First-principles data

PBEsol predicts that CaSiF6 (calcium fluosilicate) (R-3) has a cell volume per atom of 14.5 Å³/atom.
r2SCAN+rVV10 gives Hf2PtSe8Sn (P3m1) a cell volume per atom of 24.6 Å³/atom.
HSE06 predicts that F6Ra2Zn (P-3m1) has a cell volume per atom of 15.7 Å³/atom.
LDA gives BaSi2 (P6/mmm) (+0.5% uniaxial strain along [11-20]) a cell volume per atom of 23.8 Å³/atom. Experimentally, unstrained BaSi2 (P6/mmm) has a volume of 26.87 Å³/atom (diffraction).
r²SCAN predicts that manganese aluminium boride MAB phase (+2% biaxial strain in the (001) plane) has a cell volume per atom of 9.2 Å³/atom. In the lab, unstrained Mn2AlB2 (Cmmm) shows a volume of 9.35 Å³/atom (diffraction).
rev-vdW-DF2 gives ordered LiCaBr1.5Cl1.5 (P1) a cell volume per atom of 25.7 Å³/atom.
MACE-MPA-0 (machine-learned potential) predicts that AlCe3N (Pm-3m) has a cell volume per atom of 23.0 Å³/atom.
r²SCAN gives CaF2 (Pnma) a cell volume per atom of 12.3 Å³/atom. In experiments on CaF2 (Fm-3m), the volume is 13.50 Å³/atom (100 K, diffraction).
PET-OMAD-S+D3(BJ) (machine-learned potential) gives ordered In0.25Ga0.75P (Amm2) a cell volume per atom of 20.8 Å³/atom.
PET-MAD-S 1.6 (machine-learned potential) gives YSeF (yttrium selenide fluoride) (P-6m2) a cell volume per atom of 18.3 Å³/atom. Experimentally, YSeF (Pnma) has a volume of 21.28 Å³/atom (diffraction).
r2SCAN+D3(BJ) gives HfSe2Cl2 (P-1) a cell volume per atom of 25.2 Å³/atom.
PET-OMAD-S (machine-learned potential) gives HfSiTa (P4/nmm) a cell volume per atom of 17.4 Å³/atom.